First-principles data

Within DFT (LDA), iridium monosilicide (IrSi) (space group No. 198) (remark: without LO-TO splitting) is found to have a top optical phonon of 365 cm-1.
ZrO2 (space group P42/nmc) (-2% biaxial strain in the (001) plane) was studied in DFT-PBE (remark: without LO-TO splitting), where its top optical phonon equals 663 cm-1. As measured, unstrained ZrO2 (tetragonal, P42/nmc) has a highest zone-centre phonon of 648 cm⁻¹ (powder, Raman spectroscopy).
Within PET-OMat-S (machine-learned potential), PbSiC2 (space group No. 160) (remark: without LO-TO splitting) is found to have a top optical phonon of 774 cm-1.
Ca2AlTaO6 (space group No. 123) was studied in DFT-PBE (remark: without LO-TO splitting), where its top optical phonon equals 787 cm-1.
wurtzite indium arsenide (space group No. 186) (with the lattice vectors of InP) was studied in DFT-PBE (remark: without LO-TO splitting), where its top optical phonon equals 233 cm-1. As measured, InAs (P63mc) has a highest zone-centre phonon of 217.2 cm⁻¹ (nanostructure, 78 K, Raman scattering).
Pb2ZrTiO6 (space group Pmm2) was studied in MACE-MPA-0 (machine-learned potential) (remark: doubtful: it relaxed to a cell whose proportions differ from the given one's by over 8%; without LO-TO splitting), where its top optical phonon equals 739 cm-1.
Co3PtSi4 (space group No. 146) was studied in MACE-MPA-0 (machine-learned potential) (remark: without LO-TO splitting), where its top optical phonon equals 377 cm-1.
A sheet of TiSnSSe3 (+2% uniaxial strain along a shortest lattice vector, other dimensions held) was studied in DFT-PBE (remark: without LO-TO splitting), where its top optical phonon equals 323 cm-1.
RuNiSi4 (space group R-3m) was studied in PET-OMat-S (machine-learned potential) (remark: without LO-TO splitting), where its top optical phonon equals 344 cm-1.
Zn2CdWO6 (space group No. 44) was studied in DFT-PBEsol (remark: without LO-TO splitting), where its top optical phonon equals 842 cm-1.
Within SevenNet-l3i5 (machine-learned potential), YScIn2N4 (space group No. 139) (remark: without LO-TO splitting) is found to have a top optical phonon of 468 cm-1.
A two-dimensional structure of ordered InSe0.5S0.5 was studied in DFT (LDA) (remark: without LO-TO splitting), where its top optical phonon equals 283 cm-1.
Within SevenNet-l3i5+D3(BJ) (machine-learned potential), magnesium titanate (MgTiO3) (space group No. 99) (remark: without LO-TO splitting) is found to have a top optical phonon of 821 cm-1. In experiments on MgTiO3 (R-3), the highest zone-centre phonon is 714 cm⁻¹ (powder, 293 K, Raman spectroscopy).
Within CHGNet 0.3.0 (machine-learned potential), ordered Si0.375Ge0.625 (space group No. 215) (under biaxial strain of +1% in the (001) plane, other dimensions fixed) (remark: without LO-TO splitting) is found to have a top optical phonon of 209 cm-1.
Within PET-OMat-S (machine-learned potential), a sheet of Cu2WS4 (+1% biaxial strain in its plane) (remark: without LO-TO splitting) is found to have a top optical phonon of 442 cm-1.
Sr2CP2Cl2 (space group No. 12) (-2% isotropic strain within the (001) plane) was studied in PET-OMat-S+D3(BJ) (machine-learned potential) (remark: without LO-TO splitting), where its top optical phonon equals 1311 cm-1.